With r2SCAN+DMFT at 600 K with no U on the anions, paramagnetic, at long wavelengths, we obtain for VO in No. 63 a long-wave refractive index by DMFT of 2.45. With Meep, on r2SCAN with the gap of HSE06, we obtain for YInRh2O6 in Pmc21 (gap: HSE06, wavelength: 193, period: 100, width: 30, height: 150) a wire-grid extinction ratio at 193 nm of 39.2 dB and a wire-grid transmittance at 193 nm of 26 %. Calculations on Cs2Rb6Pd in P-3m1 with r2SCAN+rVV10 (remark: the magnetic order is undecided) yield a magnetic moment of 0.06 μB/atom. Calculations on Cu₉Sc₅Se₁₂ in No. 6 with AMSET without the carriers' screening of phonons (r2SCAN's bands fitted to HSE06's, with spin-orbit coupling) yield a share of polar phonons in the pure crystal's scattering of electrons at 300 K of 94 %, a ratio of the best axis's peak power factor with electrons at 300 K by AMSET to the worst axis's at that doping of 1000, a peak power factor with electrons at 300 K by AMSET along the best axis of 11.5 μW/(cm K²), a conductivity with 10¹⁹ electrons per cm³ at 300 K by AMSET of 34 S/cm and a mobility with 10¹⁹ electrons per cm³ at 300 K by AMSET of 21 cm²/(V s). With r2SCAN+U, with HSE06's ε∞, we obtain for AlMo(BO3)2 in R-3 a highest vibration at Γ, with the longitudinal shift of 1413 cm⁻¹. Calculations on CrB2 in R-3m (spin-orbit: if heavy) with DFT (r2SCAN) yield a phonon-limited resistivity at 300 K along the best direction in r2SCAN, with any correction for spin-orbit coupling of 8.13 μΩ cm, a ratio of the highest to the lowest resistivity by direction in r2SCAN, with any correction for spin-orbit coupling of 2.05, a phonon-limited resistivity at 77 K by Ziman's formula in r2SCAN, with any correction for spin-orbit coupling of 0.52 μΩ cm, a rise of the phonon-limited resistivity with temperature at 300 K in r2SCAN, with any correction for spin-orbit coupling of 0.472 % per K, a Drude lifetime of the electrons at 300 K in r2SCAN, with any correction for spin-orbit coupling of 18.7 fs and a plasma energy in r2SCAN, with any correction for spin-orbit coupling of 4.60 eV. Calculations on Ga₂Se₅ in No. 34 (temperature: 900, bands: hse06, carriers: holes, doping: 19) with AMSET without the carriers' screening of phonons (r2SCAN's bands fitted to HSE06's, with spin-orbit coupling) yield a mobility of holes at 900 K by AMSET of 3 cm²/(V s), a mobility of holes at 900 K by AMSET along the second-best axis of 3 cm²/(V s), a share of polar phonons in the pure crystal's scattering of holes at 900 K of 96 %, a rate at which polar phonons scatter holes in the pure crystal at 900 K of 343.8 per ps, a mobility with 10¹⁹ holes per cm³ at 900 K by AMSET of 2 cm²/(V s) and a conductivity with 10¹⁹ holes per cm³ at 900 K by AMSET of 4 S/cm. Calculations on GaAlGeSiAs2 in Pmn21 with DFT (r2SCAN) yield a lattice thermal conductivity in its best direction at 300 K by the Boltzmann equation in r2SCAN of 45.02 W/(m K). With r2SCAN+U, we obtain for zircon-type LuVO₄ in No. 141 a density of 6.29 g/cm³ and an energy above competing phases of -194 meV/atom. In experiments on it, the density is 6.266 g/cm³ (zircon-type, single crystal, 296 K, X-ray density, single-crystal X-ray diffraction). Calculations on Sc₅Se₆ in No. 12 with DFT (r2SCAN) yield a least plasma energy over polarisations of 3.52 eV, a ratio of the second-greatest to the greatest of the three principal plasma energies of 0.85, a share of sunlight that a flat surface absorbs of 59 %, a transmittance of daylight through a film 10 nm thick of 82 %, a plasmonic quality −ε1/ε2 at 633 nm of 0.00 and a reflectance at 633 nm of 9 %. Calculations on InGa₅N₆ in No. 115 with r2SCAN, harmonic yield a lowest optical phonon at Γ (negative if imaginary) by r2SCAN of 90 cm⁻¹, a highest phonon at Γ without the LO shift by r2SCAN of 703 cm⁻¹, a lowest phonon among the waves that double the cell (negative if imaginary) by r2SCAN of 51 cm⁻¹, a most imaginary phonon (negative, or 0 if there is none) by r2SCAN of 0 cm⁻¹, a top of the phonon spectrum by r2SCAN of 711 cm⁻¹ and a mean phonon frequency by r2SCAN of 404 cm⁻¹. With G0W0 with the Bethe-Salpeter equation (from r2SCAN), we obtain for ZrMo2O8 in C2/m (remark: estimated for the indirect exciton, with the direct one at 3.98 eV) a calculated optical gap by G0W0 and the Bethe-Salpeter equation of 3.81 eV. Calculations on ZrTa₂S₆ in No. 162 with r2SCAN+rVV10 yield a formation energy of -1.36 eV/atom. Calculations on Ba3LaInP4 in R3m with DFT (r2SCAN) yield a volume of 31.8 Å³/atom. Calculations on Na₅NiO₄ in No. 61 with r2SCAN+U yield a density of 2.86 g/cm³ and an energy above competing phases of 17 meV/atom. Calculations on 2H-MoTe₂ in No. 194 with rev-vdW-DF2 yield a formation energy of -0.25 eV/atom. Measurements on MoTe2 (P21/m) find a formation enthalpy of -84 kJ/mol, or -0.2902 eV/atom (powder, 298.15 K, quoted from O'Hare and Hope). With r2SCAN+rVV10, we obtain for CoFeO₂(OH)₂ (100) in No. 12 an ionization potential of 4.17 eV. Calculations on Li₂In₃Sn₃ in No. 44 with DFT (r2SCAN) yield a magnetic moment of 0.00 μB/atom. With perturbation theory (r2SCAN), we obtain for AgAuAs₂Te₂ in No. 2 an electronic permittivity, as AMSET was given it of 30.1. With HSE06+D3, we obtain for SmInS₃ in No. 62 a volume of 20.0 Å³/atom. With DFT (r2SCAN), we obtain for TiNiCu₂ (111) in No. 139 (spin-restricted) a work function of 4.34 eV. With r2SCAN+U, we obtain for Cu5Co3GaAlO10 in R3m a magnetic moment of 0.00 μB/atom. With Boltzmann equation in the hybrid HSE06, we obtain for MgNb₆O₁₆ in No. 1 (temperature: 300) a mean lattice thermal conductivity at 300 K by the Boltzmann equation in HSE06 of 3.74 W/(m K), a lattice thermal conductivity in its worst direction at 300 K by the Boltzmann equation in HSE06 of 3.30 W/(m K), a ratio of the best direction's lattice thermal conductivity to the worst's at 300 K by the Boltzmann equation in HSE06 of 1.25, a mean width of the phonons, as a share of their frequency, at 300 K by the Boltzmann equation in HSE06 of 2.79 % and a share of the lattice thermal conductivity that is tunnelling between modes at 300 K by the Boltzmann equation in HSE06 of 23.61 %. With hybrid DFT (HSE06), we obtain for InTeBr in P3m1 a calculated band gap of 2.32 eV. With optB88-vdW, we obtain for 1T'-TaTe2 in C2/m a density of 8.87 g/cm³, an energy above competing phases of -45 meV/atom and a states at Fermi level of 0.38 per eV per atom. Measurements on TaTe2 (C2/m) find a density of 9.4 g/cm³ (monoclinic, 298 K). With hybrid DFT (HSE06), we obtain for Li₆Cd₅SnSb₄ in No. 1 a calculated band gap of 0.91 eV. Calculations on PtSnS in No. 29 with hybrid DFT (HSE06) yield a calculated least direct gap of 1.23 eV. With r2SCAN+U, we obtain for Na₃Cu₂AuO₆ in No. 12 a magnetic moment of 0.00 μB/atom. With DFT (r2SCAN), we obtain for CeNiPb in No. 216 a bulk modulus of 88 GPa. With DFT (r2SCAN), we obtain for Zr₂RhIrGeTe in No. 25 a shear modulus of 68 GPa and a Young's modulus of 177 GPa. Calculations on Sc₂Ti₅Ge₂N₁₀ in No. 164 with DFT (r2SCAN) yield a magnetic moment of 0.00 μB/atom. Calculations on K₂SnSi₃As₆ in No. 15 with DFT (r2SCAN) yield a magnetic moment of 0.00 μB/atom.